gray arsenic, uniaxial strain ∥ [1-100]: +1.2% / SevenNet-l3i5+D3(BJ) (machine-learned potential) (remark: without LO-TO splitting) / ω<sub>max</sub>(Γ): 232 cm⁻¹ [lab value: As (R-3m): highest zone-centre phonon = 256 cm⁻¹ (at room temperature, by Raman spectroscopy, on a single crystal)]
Cd3 Se2 Te1 (space group #156), (0001) in-plane biaxial strain of +3% / MACE-MPA-0+D3(BJ) (machine-learned potential) (remark: without LO-TO splitting) / ω<sub>max</sub>(Γ): 178 cm⁻¹
ordered WSe<sub>1.5</sub>S<sub>0.5</sub>, 2D form / PET-OMAD-S (machine-learned potential) (remark: without LO-TO splitting) / ω<sub>max</sub>(Γ): 392 cm⁻¹
ordered HgSe<sub>0.5</sub>S<sub>0.5</sub> (space group #115), (100) in-plane biaxial strain of -3.6% / DFT-LDA (remark: without LO-TO splitting) / ω<sub>max</sub>(Γ): 259 cm⁻¹
gold iodide (Au<sub>2</sub>I<sub>3</sub>) (space group #167) / DFT (PBE) (remark: without LO-TO splitting) / ω<sub>max</sub>(Γ): 112 cm⁻¹
ordered Ga<sub>1.5</sub>Al<sub>0.5</sub>NP (space group #156) / PET-OMat-S (machine-learned potential) (remark: without LO-TO splitting) / ω<sub>max</sub>(Γ): 574 cm⁻¹
LaCuOSe (space group P4/nmm), on the lattice of LaCuOS / DFT (PBEsol) (remark: without LO-TO splitting) / ω<sub>max</sub>(Γ): 469 cm⁻¹
ordered AlP<sub>0.5</sub>Sb<sub>0.5</sub> (space group #156) / DFT (PBEsol) (remark: without LO-TO splitting) / ω<sub>max</sub>(Γ): 412 cm⁻¹